Calculations on cubic PbNi₃Sn₄O₁₂ (space group Im3̄, No. 204) with PBE+U yield a lattice parameter along the a axis of 7.832 Å. Calculations on rhombohedral Fe₆TeSe₅ (space group R3, No. 146) (2 GPa) with GGA-PBE yield a lattice parameter along the a axis of 6.325 Å, a c of 17.89 Å, a ρ of 6.894 g/cm3, an average nearest-neighbor distance of 2.462 Å, a d_min(Te–first shell) of 2.831 Å and a maximum first-shell bond length around tellurium of 2.831 Å. With GGA-PBE, we obtain for tetragonal Pb₂TiSnO₆ (space group P4/mmm, No. 123) (6 GPa) a lattice parameter along the a axis of 4.012 Å, a c of 7.972 Å, a ρ of 8.761 g/cm3, an average nearest-neighbor distance of 2.133 Å, a d_min(Pb–first shell) of 2.774 Å and a maximum first-shell bond length around lead of 2.883 Å. With GGA-PBEsol, we obtain for orthorhombic CuAuBrI (space group Pmm2, No. 25) (6 GPa) a lattice parameter along the a axis of 4.015 Å, a ρ of 7.907 g/cm3, an average nearest-neighbor distance of 2.452 Å, a d_min(Cu–first shell) of 2.367 Å, a maximum first-shell bond length around copper of 2.478 Å and a (V − V0)/V0 of -9.468 %. With GGA-PBE, we obtain for chalcopyrite MgSiN₂ (space group I4̄2d, No. 122) ((001) biaxial strain, ε = +1.5%) a lattice parameter along the a axis of 4.693 Å, a c of 7.891 Å, a ρ of 3.073 g/cm3, an average nearest-neighbor distance of 1.855 Å, a d_min(N–first shell) of 1.765 Å and a maximum first-shell bond length around nitrogen of 1.765 Å. In experiments on unstrained MgSiN2 (Pna21), the density is 3140 kg/m³, or 3.14 g/cm³ (ceramic, 300 K). Calculations on tetragonal Ag₂Se (space group I4/mmm, No. 139) ((001) biaxial strain, ε = -0.5%) with GGA-PBE yield a lattice parameter along the a axis of 4.537 Å, a c of 6.491 Å, a ρ of 7.325 g/cm3, an average nearest-neighbor distance of 2.789 Å, a d_min(Ag–first shell) of 2.789 Å and a maximum first-shell bond length around silver of 2.789 Å. Experiment gives unstrained Ag2Se (P212121) a density of 8 g/cm³. Calculations on Pd3P (space group Pnma) (+0.8% uniaxial strain along [010]) with r²SCAN yield a lattice parameter along the a axis of 5.968 Å, a b-axis length of 7.543 Å, a c of 5.238 Å, a ρ of 9.867 g/cm3, an average nearest-neighbor distance of 2.319 Å and a d_min(Pd–first shell) of 2.308 Å. In the lab, Pd3P (Pnma) shows a = 5.971, b = 7.445, c = 5.166 Å (diffraction, on the paper's own axes). In the lab, unstrained Pd3P (Pnma) shows a density of 10.275 g/cm³ (x-ray). With GGA-PBEsol, we obtain for hexagonal NaTlO (space group P6₃mc, No. 186) ((0001) biaxial strain, ε = -0.5%) a lattice parameter along the a axis of 3.450 Å, a c of 11.42 Å, a ρ of 6.864 g/cm3, an average nearest-neighbor distance of 2.344 Å, a d_min(Tl–first shell) of 2.448 Å and a maximum first-shell bond length around thallium of 2.448 Å. With rVV10, we obtain for orthorhombic CoPbH₃ (space group Cmcm, No. 63) (1 GPa) a lattice parameter along the a axis of 3.293 Å, a b-axis length of 13.77 Å, a c of 5.030 Å, a ρ of 7.838 g/cm3, an average nearest-neighbor distance of 1.497 Å and a d_min(Co–first shell) of 1.598 Å. With r²SCAN, we obtain for D023 ZrAl3 (space group I4/mmm) (at 5 GPa) a lattice parameter along the a axis of 3.945 Å, a c of 16.96 Å, a ρ of 4.333 g/cm3, an average nearest-neighbor distance of 2.789 Å, a d_min(Zr–first shell) of 2.790 Å and a maximum first-shell bond length around zirconium of 2.973 Å. As measured, ZrAl3 (I4/mmm) at ambient pressure has a = 3.999, c = 17.283 Å. As measured, ZrAl3 (tetragonal, I4/mmm) at ambient pressure has a density of 4.1 g/cm³. Calculations on TiNbCo4Al2 (space group Pmm2) (+2% uniaxial strain along [001]) with GGA-PBEsol yield a lattice parameter along the a axis of 3.612 Å, a b-axis length of 3.823 Å, a c of 7.295 Å, a ρ of 7.097 g/cm3, an average nearest-neighbor distance of 2.485 Å and a d_min(Ti–first shell) of 2.389 Å. With DFT-LDA, we obtain for trigonal CdSiAs₂ (space group P3m1, No. 156) a lattice parameter along the a axis of 4.014 Å, a c of 6.789 Å, a ρ of 5.090 g/cm3, an average nearest-neighbor distance of 2.392 Å, a d_min(Cd–first shell) of 2.519 Å and a maximum first-shell bond length around cadmium of 2.612 Å. As measured, CdSiAs2 (chalcopyrite, I-42d) has a density of 5.12 g/cm³ (from lattice constants). With GGA-PBE, we obtain for a 2D sheet of NbSnS₄ a lattice parameter along the a axis of 3.556 Å, a b-axis length of 6.489 Å, an average nearest-neighbor distance of 2.505 Å and a vertical distance between the top and bottom atoms of 2.890 Å. Calculations on WSi3C4 (space group P3m1) with r²SCAN yield a lattice parameter along the a axis of 3.092 Å, a c of 21.17 Å, a ρ of 5.988 g/cm3, an average nearest-neighbor distance of 1.913 Å, a d_min(Si–first shell) of 1.887 Å and a maximum first-shell bond length around silicon of 1.904 Å. With GGA-PBE, we obtain for hexagonal Mn₆GaBi (space group P6̄m2, No. 187) a lattice parameter along the a axis of 5.419 Å, a c of 4.271 Å, a ρ of 9.299 g/cm3 and an average nearest-neighbor distance of 2.534 Å. With GGA-PBE, we obtain for monoclinic MgZnO₂ (space group Cm, No. 8) (uniaxial strain ∥ [100]: +1.5%) a lattice parameter along the a axis of 12.05 Å, a b-axis length of 3.289 Å, a c of 5.676 Å, a ρ of 4.095 g/cm3, an average nearest-neighbor distance of 1.991 Å and a d_min(O–first shell) of 1.984 Å. Calculations on orthorhombic Ca₃PbF₈ (space group Cmmm, No. 65) with GGA-PBE yield a lattice parameter along the a axis of 7.972 Å, a b-axis length of 11.33 Å, a c of 3.975 Å, a ρ of 4.435 g/cm3, an average nearest-neighbor distance of 2.404 Å and a d_min(Pb–first shell) of 2.526 Å. With GGA-PBE, we obtain for orthorhombic KB₂C₆ (space group Amm2, No. 38) (remark: doubtful) a lattice parameter along the a axis of 5.468 Å and an average K-site bond length (12 nearest neighbors) of 3.127 Å. Calculations on monoclinic Bi₃SbSeTe₅ (space group Cm, No. 8) with r²SCAN yield a lattice parameter along the a axis of 21.35 Å, a b-axis length of 4.348 Å, a c of 7.538 Å, a ρ of 7.007 g/cm3, an average nearest-neighbor distance of 3.019 Å and a cell angle beta (conventional cell) of 96.77 degrees. Calculations on hexagonal EuAg₅ (space group P6/mmm, No. 191) ((0001) biaxial strain, ε = +0.5%) with GGA-PBE yield a lattice parameter along the a axis of 5.699 Å, a c of 4.675 Å, a ρ of 8.729 g/cm3, an average nearest-neighbor distance of 2.926 Å, a d_min(Eu–first shell) of 3.291 Å and a maximum first-shell bond length around europium of 3.686 Å. Experimentally, unstrained EuAg5 (P6/mmm) has a = 5.62, c = 4.644 Å (diffraction). Calculations on trigonal Ge₅S₄Se₆ (space group P3̄m1, No. 164) with rev-vdW-DF2 yield a lattice parameter along the a axis of 3.543 Å, a c of 29.89 Å, a ρ of 4.932 g/cm3, an average nearest-neighbor distance of 2.520 Å, a d_min(S–first shell) of 2.465 Å and a maximum first-shell bond length around sulfur of 2.473 Å. With GGA-PBE, we obtain for Mn3CoGe4 (space group R3) (at 4 GPa) a lattice parameter along the a axis of 6.634 Å, a c of 8.119 Å, a ρ of 8.280 g/cm3, an average nearest-neighbor distance of 2.395 Å and an average Co-site bond length (13 nearest neighbors) of 2.686 Å. With GGA-PBE, we obtain for trigonal Ga₂NP (space group P3m1, No. 156) ((0001) biaxial strain, ε = -1%) a lattice parameter along the a axis of 3.519 Å, a c of 5.926 Å, a ρ of 4.818 g/cm3, an average nearest-neighbor distance of 2.082 Å, a d_min(N–first shell) of 1.977 Å and a maximum first-shell bond length around nitrogen of 2.108 Å. Calculations on trigonal Cd₂AsBr (space group P3m1, No. 156) with GGA-PBEsol yield a lattice parameter along the a axis of 4.445 Å, a c of 7.139 Å, a ρ of 5.161 g/cm3 and an average nearest-neighbor distance of 2.628 Å.